Computed values

crystal  space group  case  method  remark  result  experimental value
In<sub>2</sub>Ga<sub>5</sub>PBi<sub>6</sub>  R3m, #160  -  PET-OMAD-S (machine-learned potential)  -  G<sub>Hill</sub> 15.78 GPa; E<sub>VRH</sub> 41.87 GPa; C<sub>11</sub> 60.40 GPa; C<sub>12</sub> 29.09 GPa; C<sub>13</sub> 27.22 GPa; C<sub>33</sub> 76.44 GPa  -
GaCoRuMn  R3m, #160  using the MnRuIrGa cell parameters  DFT (PBEsol)  doubtful  total magnetic moment per atom 0.0 μ_B/atom  -
VBa<sub>2</sub>O<sub>3</sub>  C2/m, #12  -  HSE06 hybrid DFT  -  largest local spin magnetic moment μ<sub>spin</sub> 2.485 Bohr magnetons  -
Zr<sub>2</sub>La<sub>2</sub>O<sub>7</sub>  Fd-3m, #227  +1.2% equibiaxial strain in (111)  HSE06 hybrid DFT  -  V/N 14 Å^3/atom  unstrained Zr2La2O7 (Fd-3m): volume 14.26 Å³/atom (diffraction)
Sc<sub>5</sub>SiSe<sub>4</sub>S  C2/m, #12  -3% equibiaxial strain in (001)  PET-OMAD-S (machine-learned potential)  -  V/N 20 Å^3/atom  -
Sn<sub>5</sub>AgCu<sub>3</sub>  I-4m2, #119  -  SCAN  doubtful  electronic DOS in a window of about ±0.2 eV centered on the Fermi energy 0.337 states/eV per atom  -
InPd<sub>3</sub>NiLa  R3m, #160  -  PET-OMat-S (machine-learned potential)  -  lowest zone-center optical phonon frequency (negative if imaginary) 29.97 1/cm  -
V3Te2Se4  Cm  +1% uniaxial strain along [010]  optB88-vdW  -  calculated band-gap energy 0.0 eV  -
Fe<sub>5</sub>Pt<sub>6</sub>Co  Cmmm, #65  -  r2SCAN meta-GGA  -  total magnetic moment per atom 1.7 μ_B/atom  -
MoV<sub>2</sub>Te<sub>6</sub>  C2/m, #12  +1.5% [100] uniaxial strain, lateral dimensions fixed  optB86b-vdW  doubtful  electronic DOS in a window of about ±0.2 eV centered on the Fermi energy 0.433 states/eV per atom  -
IrMnO<sub>4</sub>  P2/m, #10  -  rVV10  -  electronic DOS in a window of about ±0.2 eV centered on the Fermi energy 0.477 states/eV per atom; electron spin polarization in an energy window around E<sub>F</sub> 44.94 %; largest local spin magnetic moment μ<sub>spin</sub> 2.624 Bohr magnetons; ΔE relative to P21 0.54 meV atom⁻¹  -
α-cristobalite SiO2  P41212  -  TPSS  -  conduction-band effective mass 0.57 m₀  SiO2 (amorphous): electron mass 0.5 m_e (film, tunnelling effective mass, thermally grown thin oxide, Fowler-Nordheim tunnelling)
GaB<sub>3</sub>N<sub>4</sub>  Imm2, #44  -  r2SCAN+D3(BJ)  -  V/N 10 Å^3/atom  -
Zn<sub>6</sub>STe<sub>5</sub>  P3m1, #156  +1.5% equibiaxial strain in (10-10)  r2SCAN meta-GGA  -  V/N 28 Å^3/atom  -
SrPdCuZn  R3m  -  PET-OMat-S (machine-learned potential)  -  ΔH<sub>f</sub> -0.4 eV/atom  -
ZnPtSr<sub>2</sub>  R3m, #160  -  HSE06 hybrid DFT  -  V/N 34 Å^3/atom  -
GaNiTa  Cmcm, #63  -3% equibiaxial strain in (010)  HSE06 hybrid DFT  -  electronic DOS in a window of about ±0.2 eV centered on the Fermi energy 0.277 states/eV per atom  -
TaTl<sub>2</sub>RbSe<sub>4</sub>  I-42m, #121  -  GAM  -  C<sub>44</sub> 2.02 GPa  -
SnPd<sub>5</sub>Mg  P4/mmm, #123  -  HISS  -  V/N 17 Å^3/atom  -
C<sub>10</sub>H<sub>8</sub>N<sub>2</sub>S<sub>2</sub>  P2<sub>1</sub>/c, #14  under an applied pressure of 1.5 GPa  HSE06+D3  -  calculated minimum direct band gap 3.851 eV; hole effective mass (harmonic mean over directions) 1.104 m₀  -
NiTiSi<sub>2</sub>  Pmmm, #47  using the TiPtSi<sub>2</sub> cell parameters  DFT (PBEsol)  -  total magnetic moment per atom 0.0 μ_B/atom  -
NbZnF<sub>6</sub>  Fm-3m, #225  -  DFT (PBEsol)  doubtful: the average over energy may be far from the value at the Fermi level itself, and can even change the other way  electronic DOS in a window of about ±0.2 eV centered on the Fermi energy 1.821 states/eV per atom  -
Sn<sub>4</sub>AgAu<sub>2</sub>  R-3m, #166  under an applied pressure of 6 GPa  r2SCAN meta-GGA  -  lattice parameter along the a axis 4.449 Å; lattice constant c 27.55 Å; density 10.30 g/cc; nearest-neighbor distance averaged over all atoms 2.765 Å; shortest center-to-vertex distance in the Ag coordination polyhedron 2.729 Å; longest Ag–X distance (X = first-shell neighbor) 2.880 Å  -
In<sub>3</sub>Ru  P4<sub>2</sub>/mnm, #136  ε_[100] = -0.5%, uniaxial  PET-MAD-S 1.6 (machine-learned potential)  -  V/N 22 Å^3/atom  -